DFT results

* SrTlO₆I in No. 149: r2SCAN formation energy -1.29 eV per atom
* In₄AlP₄Sb in No. 44, at 2 GPa: r2SCAN lattice constant a 4.164 Å, lattice constant b 4.164 Å, lattice constant c 29.39 Å, density 4.770 g/cm³, mean distance to the nearest neighbour 2.518 Å, shortest distance from Sb to its first shell of neighbours 2.734 Å
* CoNi₇ in No. 225, (001) plane strained biaxially by -0.5%: PBEsol density of states within about 0.2 eV of the Fermi level 1.556 states/eV per atom, spin polarisation near the Fermi level -80.50 %, largest spin moment on one atom 1.678 μB, energy relative to the unstrained cell 0.514 meV/atom, mean in-plane stress, positive in tension -1.532 GPa
* Hg₃SnS₄ in No. 221: HSE06 computed band gap 0.00 eV
* SmCoSi in No. 129: PBEsol volume 17.7 Å³ per atom
* monoclinic InTaO₄, (001) plane strained biaxially by -0.5%: r2SCAN volume 12.1 Å³ per atom [measured: unstrained InTaO4 (P2/c): volume = 11.98 Å³/atom (diffraction)]
* Ag₂AuSn in No. 156: PET-OMat-S (machine-learned potential) (remark: without LO-TO splitting) highest zone-center phonon frequency 148 cm⁻¹
* Ag₂TeI₆ in No. 148: rVV10 hole mass (harmonic mean over directions) 0.900 m_e, shear modulus (Hill average) 8.17 GPa, Young's modulus (Hill average) 21.74 GPa, elastic constant C11 36.49 GPa, elastic constant C12 17.47 GPa
* Na₂AuCoO₄ in No. 6, at 2 GPa: PBEsol volume 13.2 Å³ per atom
* MnOs₆Ga in No. 187: r2SCAN density 19.27 g/cm³, mean distance to the nearest neighbour 2.625 Å, lattice constant a 5.436 Å, lattice constant c 4.263 Å, mean distance from the Os site to its 12 nearest neighbours 2.686 Å
* MgZn₃Se₃Te in No. 160: MACE-MPA-0 (machine-learned potential) bulk modulus 50 GPa
* Ga₂Te₅ in No. 87, uniaxial [100] strain of +1%: mBJ (remark: doubtful) mean electron effective mass 0.24 electron masses
* Ru2CuAl in P4/mmm: RPA@PBEsol (remark: doubtful: it includes the strain energy of another functional's geometry) formation energy -0.11 eV per atom
* Hf₄PdPtNi₂Si₄ in No. 6: r2SCAN volume 17.2 Å³ per atom
* LuScCu₂O₂Se₂ in No. 99: LDA+U (remark: doubtful) hole mass (harmonic mean over directions) 0.452 m_e
* TiVAl in No. 107: r2SCAN density of states within about 0.2 eV of the Fermi level 0.733 states/eV per atom, mean Fermi velocity 2.400 10⁵ m/s, spin polarisation near the Fermi level -23.96 %, largest spin moment on one atom 1.689 μB
* TeO₂ in No. 15: revTPSS (remark: doubtful: it includes the strain energy of another functional's geometry) formation energy -1.04 eV per atom [measured: TeO2 (P41212): formation enthalpy = -321 kJ/mol (298 K)]
* Zr₄NiGaN₂ in No. 187, (0001) plane strained biaxially by +1.5%: AM05 density of states within about 0.2 eV of the Fermi level 0.686 states/eV per atom
* SnSeTe in No. 164: HSE06+D3(BJ) computed band gap 0.00 eV
* BaSrCu₂S₂F₂ in No. 99: PBEsol lattice constant a 3.970 Å, lattice constant c 8.770 Å, density 5.457 g/cm³, mean distance to the nearest neighbour 2.429 Å
* Sc₂Co₉Ga in No. 123: BEEF-vdW net magnetic moment 0.92 μB per atom
* AgIn in P6/mmm: SCAN computed band gap 0.00 eV
* L12 HfPt₃: rVV10+U+SOC computed band gap 0.00 eV
* TaGe₂ in No. 62, uniaxial [100] strain of +1%: HISS density of states within about 0.4 eV of the Fermi level 0.339 states/eV per atom
* Ba4CuAuAs2 in P4/mmm: LDA+U (remark: doubtful: the gap is so narrow that the bands may be inverted) hole mass (harmonic mean over directions) 0.164 m_e
* FeNi₆Zn in No. 123: PBEsol net magnetic moment 0.69 μB per atom
* PtCo₄Ni₃ in No. 25: HSE06 volume 12.2 Å³ per atom
* Sn₃S in No. 25, (001) plane strained biaxially by +1%: vdW-DF-cx (remark: doubtful: the k-mesh, or the interpolation on it, may be too coarse) density of states within about 0.2 eV of the Fermi level 0.412 states/eV per atom, mean Fermi velocity 7.292 10⁵ m/s
* MnGa2Se4 in I-4, -0.5% uniaxial strain along [001]: LDA largest spin moment on one atom 4.242 μB [measured: unstrained MnGa2Se4 (I-4): ordered moment = 4.8 μB (for Mn, neutron powder diffraction at 4.2 and 3 K)]
* Y2ZnSnO6 in C2/m, at 5 GPa: HSE06 computed band gap 4.53 eV
* Ta₂NbW₈ in No. 12, at 3 GPa: PBEsol volume 16.0 Å³ per atom
* Mn4Pt5Ni in P4/mmm, at 1.5 GPa: PBEsol (remark: doubtful) reflectance at 589 nm 58.60 %, refractive index at 589 nm 2.915, extinction coefficient at 589 nm 3.583, refractive index at 193 nm 1.479, extinction coefficient at 193 nm 1.900